barium titanium zirconium oxide Ba₃Ti₂ZrO₉ (Cmmm, No. 65), -2.4% biaxial strain in the (001) plane, other dimensions held | rigid-ion Morse (force field) | strain energy per atom 20.68 meV/atom | average in-plane stress (σ_xx + σ_yy)/2 (tensile > 0) -10.98 GPa
LiPt₆Pd intermetallic (P4/mmm, No. 123) | PET-OMat-S (machine-learned potential) | E_f -0.2 eV atom⁻¹
gadolinium copper phosphide Gd₂Cu₆P₅ (I4/mmm, No. 139) | PBE+U | E_f -0.5 eV atom⁻¹
BaSrTi2O6 (P4/mmm) | r2SCAN | average volume per atom 12 A^3/atom
gold tin antimonide AuSn₂Sb₂ (Aea2, No. 41), +1% biaxial strain in the (001) plane | optB88-vdW (remark: doubtful) | DOS within ~0.2 eV of E_F 0.485 states/eV per atom
NaYbSe2 (R-3m), -2% uniaxial strain along [1-100] | PBE | lattice parameter along the a axis 4.022 Å | cell length c 21.10 Å | crystal density 5.893 g cm⁻³ | average nearest-neighbor distance 2.864 Å | minimum first-shell distance around Yb 2.815 Å | maximum first-shell bond length around ytterbium 2.835 Å [experiment: unstrained NaYbSe2 (R-3m): a = 4.057 Å (single crystal, 298 K, single-crystal X-ray diffraction)]
ZnAl₆SiN₈ (Pm, No. 6), +0.75% biaxial strain in the (010) plane | PBE | ε_s 9
zinc blende titanium(IV) carbide | PBEsol | isotropic shear modulus μ (Hill approximation) 33.69 GPa | aggregate Young's modulus Y (VRH) 94.93 GPa | C11 194.5 GPa | C12 162.8 GPa | C44 55.55 GPa [experiment: TiC (Fm-3m): shear modulus 186 GPa (single crystal, 298 K); TiC (NaCl type, Fm-3m): Young's modulus 451 GPa (298 K)]
Ca2ZrSnO6 (I4/m) | PBE | average volume per atom 13 A^3/atom
CsNaF2 (R-3m), +1.5% biaxial strain in the (0001) plane, other dimensions held | PBE | ε_s 16
hexagonal nickel monoantimonide, -2% biaxial strain in the (0001) plane | PBEsol | average volume per atom 16 A^3/atom [experiment: unstrained NiSb (P63/mmc): volume 17.22 Å³/atom (diffraction)]
ordered In₀.₅Ga₀.₅Te, ultrathin sheet | LDA (remark: doubtful) | orientationally averaged effective hole mass (harmonic average) 0.234 m₀
bismuth ruthenium aluminum oxide BiRuAl₂O₆ (R3, No. 146) | SevenNet-0 (machine-learned potential) | softest optical mode frequency at q = 0 (negative if unstable) 109.2 cm⁻¹
ordered Mg₀.₅Zn₀.₅O (P3m1, No. 156) | rigid-ion Morse (force field) | isotropic shear modulus μ (Hill approximation) 34.33 GPa | aggregate Young's modulus Y (VRH) 94.85 GPa | energy relative to the P4̄m2 phase -21.08 meV/atom | Poisson's ratio from the Hill-averaged bulk and shear moduli 0.382 | polycrystalline P-wave velocity 6.483 km/s | polycrystalline transverse sound velocity 2.837 km/s
titanium tungsten silicide TiWSi₄ (F222, No. 22) | PET-OMAD-S (machine-learned potential) | average volume per atom 14 A^3/atom
ordered Sn₀.₂₅Ge₀.₇₅ (P6̄m2, No. 187), +2% biaxial strain in the (0001) plane, other dimensions held | PET-MAD-S 1.6+D3(BJ) (machine-learned potential) | strain energy per atom 8.015 meV/atom | average in-plane stress (σ_xx + σ_yy)/2 (tensile > 0) 2.387 GPa